Calculated properties

rVV10 predicts that C2Br4S2 in P2_1/c, monoclinic (remark: without LO-TO splitting) has a top optical phonon of 767 cm-1.
HSE gives InSnSb in P63mc (remark: without LO-TO splitting) a top optical phonon of 139 cm-1.
PBEsol+D3(BJ) predicts that Cs2RbTlCl4 in I4/mmm, tetragonal (-2% uniaxial strain along [001]) (remark: without LO-TO splitting) has a top optical phonon of 174 cm-1.
r²SCAN predicts that PbCd2ZnSe4 in Pm, monoclinic (remark: without LO-TO splitting) has a top optical phonon of 213 cm-1.
GAM gives TiSi3C4 in P3m1, trigonal (remark: without LO-TO splitting) a top optical phonon of 857 cm-1.
PBEsol+SOC gives WO3 in Pm-3m (+3.6% biaxial strain in the (111) plane, other dimensions held) (remark: without LO-TO splitting) a top optical phonon of 505 cm-1.
r²SCAN predicts that ordered Ta2.5Nb0.5C2 in P4/m, tetragonal (at 3 GPa) (remark: without LO-TO splitting) has a top optical phonon of 570 cm-1.
PET-OMat-S (machine-learned potential) predicts that TiMoSi3C5 in P3m1 (remark: without LO-TO splitting) has a top optical phonon of 803 cm-1.
GGA-PBEsol gives Ag3PO4 in R3c, rhombohedral (remark: without LO-TO splitting) a top optical phonon of 986 cm-1.
LDA predicts that TaNi2Sn in Fm-3m (remark: without LO-TO splitting) has a top optical phonon of 189 cm-1.
r²SCAN predicts that diamond (C) (+2.4% biaxial strain in the (110) plane) (remark: without LO-TO splitting) has a top optical phonon of 1305 cm-1. In experiments on unstrained C (diamond, Fd-3m), the highest zone-centre phonon is 1332 cm⁻¹ (single crystal, T2g, Raman).
r²SCAN gives monoclinic Ga2S3 in Cc, monoclinic (-1.5% uniaxial strain along [010]) (remark: without LO-TO splitting) a top optical phonon of 407 cm-1. When unstrained Ga2S3 (Cc) is measured, the highest zone-centre phonon is 407 cm⁻¹ (powder, Raman scattering).
GGA-PBEsol predicts that Ca3Ga2P4 in C2/c, monoclinic (remark: without LO-TO splitting) has a top optical phonon of 374 cm-1.
r²SCAN predicts that MgLaAl2 in P4/mmm (remark: without LO-TO splitting) has a top optical phonon of 232 cm-1.
PET-OMat-S+D3(BJ) (machine-learned potential) gives F in I4/m, tetragonal (remark: without LO-TO splitting) a top optical phonon of 977 cm-1.
r2SCAN+D3(BJ) predicts that CsAlTe2 in C2/c, monoclinic (remark: without LO-TO splitting) has a top optical phonon of 361 cm-1.
HISS predicts that Ba2LaRuO6 in R-3, rhombohedral (+1.5% biaxial strain in the (0001) plane) (remark: not the ground state; without LO-TO splitting) has a top optical phonon of 774 cm-1.
r²SCAN predicts that Mn2FeSn in F-43m, cubic (remark: without LO-TO splitting) has a top optical phonon of 171 cm-1.
rev-vdW-DF2 predicts that Sr2TeBr2 in R-3m (+2.25% uniaxial strain along [0001], other dimensions held) (remark: without LO-TO splitting) has a top optical phonon of 158 cm-1.
GGA-PBEsol predicts that RbLi2SbBr6 in R-3, rhombohedral (-0.8% biaxial strain in the (0001) plane) (remark: without LO-TO splitting) has a top optical phonon of 274 cm-1.
GGA-PBEsol gives Si2CGe in Fmm2, orthorhombic (-2.4% uniaxial strain along [001]) (remark: without LO-TO splitting) a top optical phonon of 692 cm-1.
HSE predicts that CaAu3B in P4mm, tetragonal (remark: without LO-TO splitting) has a top optical phonon of 481 cm-1.
GGA-PBEsol gives Be3ZnSe4 in P-43m, cubic (remark: without LO-TO splitting) a top optical phonon of 554 cm-1.
MACE-MPA-0 (machine-learned potential) gives Sr2SeH2 in I4/mmm, tetragonal (remark: without LO-TO splitting) a top optical phonon of 895 cm-1.
r²SCAN gives Zr3N4 in R-3m, rhombohedral (+1.6% biaxial strain in the (0001) plane) (remark: without LO-TO splitting) a top optical phonon of 662 cm-1.
rVV10 predicts that InGa2Te2Se in Cm, monoclinic (-3% biaxial strain in the (001) plane) (remark: without LO-TO splitting) has a top optical phonon of 264 cm-1.
r²SCAN predicts that Ag2BiAsO6 in C2 (-1.2% uniaxial strain along [100]) (remark: without LO-TO splitting) has a top optical phonon of 641 cm-1.
GGA-PBEsol predicts that Cs2TlGaSe6 in Cm, monoclinic (remark: doubtful: differences from other cells or methods may come from unequal k-meshes, smearings or other settings; without LO-TO splitting) has a top optical phonon of 190 cm-1.
GGA-PBEsol gives wurtzite InN in P63mc (+1.5% shear strain between [1-100] and [0001]) (remark: without LO-TO splitting) a top optical phonon of 560 cm-1. When InN (F-43m) is measured, the highest zone-centre phonon is 457 cm⁻¹ (film, Raman scattering).
r²SCAN predicts that ordered CdS0.25Te0.75 in Cm, monoclinic (remark: without LO-TO splitting) has a top optical phonon of 256 cm-1.
EAM (force field) predicts that Co2FeAl in Fm-3m (+1.5% uniaxial strain along [111], other dimensions held) (remark: without LO-TO splitting) has a top optical phonon of 337 cm-1.
GGA-PBEsol gives CsRbAu2I2F4 in Cm, monoclinic (remark: without LO-TO splitting) a top optical phonon of 572 cm-1.